- NiRu (space group R3̄m): r2SCAN+rVV10 theoretical Eg 0.0 eV
- BaNiO3 (space group P63mc), -3% uniaxial strain along [11-20]: PBEsol+DMFT largest paramagnetic-state d-shell local moment at long times 0.000 μB, maximum equal-time d-shell moment 1.181 μB
- kesterite-type MnCu₂GeS₄: HSE06 harmonic average of the effective mass of holes over crystal directions 0.631 m₀, largest local magnetic moment (spin contribution) 4.432 μB; vs measured: MnCu2GeS4 (Pmn21): ordered moment 4.3 μB (for Mn, neutron diffraction)
- FeB-type HfSi, [010]–[100] shear strain: +1.12%: PET-MAD-S 1.6 (machine-learned potential) (remark: without LO-TO splitting) highest-frequency Γ mode without LO–TO splitting 417 1/cm
- InCaF₆ (space group Fm3̄m): r²SCAN lowest Γ-point phonon frequency excluding acoustic modes (imaginary reported as negative) 27.54 1/cm
- Sr2GeN2F2 (space group P-3m1): PET-MAD-S 1.6 (machine-learned potential) volume per atom 19 Å^3/atom
- Hf2CoN (space group Cmcm), -2.4% uniaxial strain along [010]: r²SCAN density of states N(E) averaged over approximately EF ± 0.2 eV 0.626 states/eV per atom, energy difference ΔE with respect to the unstrained lattice 6.287 meV atom⁻¹, longitudinal stress in uniaxial tension (+) or compression (−) -6.192 GPa
- AuTa₄ (space group Fmmm): HSE06 incompressibility 199 GPa
- AlAg₅ (space group P4/mmm), under 6 GPa: r²SCAN density of states N(E) averaged over approximately EF ± 0.2 eV 0.264 states/eV per atom
- GaSnKF₆ (space group P312): r²SCAN effective mass of electrons 0.69 m₀
- MgCsSb (space group P4/nmm): HSE06 theoretical smallest valence-to-conduction band gap at the same k-point 1.415 eV
- Zn₄LaBa (space group P6/mmm): r2SCAN+SOC theoretical Eg 0.0 eV